DFT results

Formula  Space group  System  Functional  Result  lab value
orthorhombic PdCuNiSn intermetallic  Pmm2  -  DFT (PBEsol)  enthalpy of formation -0.24 eV per atom  -
rhombohedral magnesium zinc oxide MgZn₅O₆  R3  +2% biaxial (0001) strain at constant perpendicular cell length  DFT (PBE)  directionally averaged hole effective mass (harmonic mean) 0.547 m₀; energy relative to the unstrained structure 8.270 meV/atom; ⟨σ∥⟩ (tension positive) 5.405 GPa  -
tetragonal barium iridium boride BaIr₂B₂  I4/mmm  -  DFT (PBE)  atomic volume 17.9 Å³/atom  -
trigonal Te  -  external pressure of 1.5 GPa  DFT-LDA  lowest zone-center optical phonon frequency (negative if imaginary) 80.03 1/cm  -
TiTaMo2  Pmmm  -  EAM (force field)  lowest zone-center optical phonon frequency (negative if imaginary) 112.8 1/cm  -
ZrNF  F-43m  +0.5% uniaxial strain along [001]  DFT (PBEsol)  ρ_calc 6.011 g/cc; ⟨dNN⟩ 2.234 Å; minimum first-shell distance around F 2.234 Å; distance from fluorine to the furthest atom in its first coordination sphere 2.234 Å; ⟨ε⊥⟩ -0.094 %  -
Ba2ZnTeO6  Fm-3m  -  DFT (r2SCAN)  calculated direct gap Eg,dir 1.532 eV  -
FePtPdNi  Pmmm  -1% uniaxial strain along [010]  DFT (PBE)  calculated electronic band gap 0.00 eV  -
Li3AlGa2S6  -  sheet  DFT (PBE)  E_vac − E_VBM 7.00 eV  -
zirconium sulfide ZrS₂  -  freestanding sheet  DFT (PBE)  calculated direct gap Eg,dir 1.649 eV  -
cubic ordered Ga₀.₂₅Al₀.₇₅N  P4̄3m  (001) plane strained biaxially by -0.8%  DFT (PBEsol)  conduction-band effective mass 0.43 m₀  -
monoclinic calcium manganese chromium oxide Ca₃MnCr₂O₈  P2₁  -  PBE+U  net magnetization 0.64 Bohr magnetons per atom  -
Zn3SeTe2  P3m1  -  B3PW91  calculated direct gap Eg,dir 1.666 eV  -
21R-SiC  R3m  -  PBE+D3  atomic volume 10.5 Å³/atom  SiC (P3m1): volume = 10.34 Å³/atom (diffraction)
tetragonal strontium titanium tin oxide SrTi₂SnO₆  P4/mmm  -  MACE-MPA-0 (machine-learned potential)  atomic volume 12.3 Å³/atom  -
rhombohedral indium gallium aluminum oxide InGaAl₂O₆  R3  -  DFT (PBE)  conduction-band effective mass 0.29 m₀  -
ε-Lu₂S₃  -  +2% uniaxial deformation along [112̄0]  DFT (PBEsol)  lattice parameter a 6.661 Å; cell parameter along the c axis 17.90 Å; ρ_calc 6.374 g/cc; ⟨dNN⟩ 2.631 Å; minimum first-shell distance around Lu 2.630 Å; distance from lutetium to the furthest atom in its first coordination sphere 2.707 Å  unstrained Lu2S3 (corundum, R-3c): density = 6.26 g/cm³; unstrained Lu2S3 (ε, Al2O3 structure, R-3c): a = 6.722, c = 18.16 Å
orthorhombic Ge₂BiIn₃Se₈  C222  -  DFT-LDA  electronic density of states near the Fermi level (within about 0.4 eV) 0.283 states/eV per atom  -
orthorhombic cobalt palladium boride Co₃PdB₂  Fmm2  FM  DFT (PBEsol)  enthalpy of formation -0.12 eV per atom  -
tetragonal strontium ruthenium niobium oxide Sr₂RuNbO₆  I4/m  (001) plane strained biaxially by -4.5%  TPSS  electronic density of states near the Fermi level (within about 0.2 eV) 0.248 states/eV per atom; spin polarization P close to the Fermi level -93.92 %; maximum atom-resolved spin moment 0.754 μ_B  -
wurtzite GaN  P6₃mc  (0001) plane strained biaxially by +2%  DFT (PBEsol)  conduction-band effective mass 0.14 m₀  unstrained GaN (P63mc): electron mass = 0.2 m_e
MnSbSe2I  C2/m  +1.5% biaxial strain in the (001) plane  DFT (PBE)  atomic volume 28.5 Å³/atom  unstrained MnSbSe2I (C2/m): volume = 27.15 Å³/atom (153 K, diffraction)
InGaAl2P4  P3m1  -  DFT (PBE)  calculated electronic band gap 1.19 eV  -
BaSrHf2O6  P4/mmm  -0.8% uniaxial strain along [100]  DFT (PBEsol)  atomic volume 14.0 Å³/atom  -